Ge2PbSn (R3m), (11-20) face, slab thickness = 8.9 Å by PBE => electron work function 4.24 eV
NbO4Ti (Cmmm), (100) face, slab thickness = 6.6 Å by r²SCAN => electron work function 4.62 eV
CuRuTiW (P4mm), (110) face, slab thickness = 4.4 Å by PBEsol => electron work function 4.16 eV
AsBiBrNa (R3m), two-dimensional structure, 2 layers thick by r²SCAN (remark: doubtful) => electron work function 3.30 eV
Ni3Te2 (P21/m), (010) face, slab thickness = 5.6 Å by PBE => electron work function 4.41 eV
CrSe2, sheet by HSE06 (remark: doubtful: this k-mesh is coarse for a metal) => electron work function 6.73 eV
C40 tantalum disilicide, (0001) face, slab thickness = 10.9 Å by PBE => electron work function 4.35 eV [expt.: TaSi2 (P6422): work function = 4.75 eV]
β-antimony tetroxide (C2/c), (001) face, slab thickness = 3.9 Å by WC => electron work function 5.88 eV